PdAu2Cu5 (space group P4/mmm)
functional: PBE
density of states within about 0.4 eV of the Fermi energy: 0.292 states/eV per atom
Hill-averaged shear modulus G_H: 47.56 GPa
VRH-averaged elastic modulus E: 128.6 GPa
elastic stiffness constant C11: 192.0 GPa
elastic stiffness constant C12: 117.5 GPa
elastic stiffness constant C13: 129.2 GPa

tetragonal barium metaplumbate
functional: r2SCAN+rVV10
volume: 15.7 Å³/atom
experimental value: BaPbO3 (C2/m): volume = 15.47 Å³/atom (diffraction)

VIr3 (space group Pm-3m)
functional: PBEsol
volume: 13.7 Å³/atom
experimental value: volume = 13.85 Å³/atom (diffraction)

chalcopyrite cadmium germanium phosphide(110) surface, 6.1 Å thick
functional: PBE
CBM depth below vacuum: 4.80 eV
experimental value: CdGeP2 (chalcopyrite, I-42d): electron affinity = 3.98 eV

2H-WSe2 (space group P63/mmc), V substituting for W, 1 in 8
functional: PBE+D3(BJ)
remark: doubtful: the moment doesn't fit the electron count, so bands are partly filled on this k-mesh
total magnetic moment per cell: 0.687 μB
largest single-site spin moment (m_max): 0.299 μB

CdSe, (110) film, about 13 Å thick, with Te for the outermost Se
functional: PBE
CBM depth below vacuum: 4.38 eV

AlCu2InO4 (space group P-3m1)
functional: HSEsol
calculated E_g^dir: 3.101 eV

MoC (molybdenum monocarbide), thin (11-20)-oriented layer, t ≈ 7 Å, outermost C atoms replaced with Si
functional: LDA
density of states within about 0.2 eV of the Fermi energy: 0.609 states/eV per atom

cubic iron(II,III) oxide, Ni dopant on a Fe site (4-fold site), 1/12 substitution
functional: PBEsol
density of states within about 0.4 eV of the Fermi energy: 0.660 states/eV per atom
spin polarisation in the vicinity of the Fermi level: -27.27 %
total magnetic moment per cell: 17.79 μB
largest single-site spin moment (m_max): 3.427 μB

TiGa3 (space group Pm-3m)
functional: r2SCAN+SOC
density of states within about 0.2 eV of the Fermi energy: 0.517 states/eV per atom
average Fermi velocity: 6.113 10⁵ m/s

Zn5S3Te2(100) surface (space group C2), 17.8 Å thick
functional: PBE
IP: 5.22 eV

NbMoCN (space group P3m1), W dopant on a Nb site, 1/9 substitution
functional: MACE-MPA-0 (machine-learned potential)
substitution energy: 1.12 eV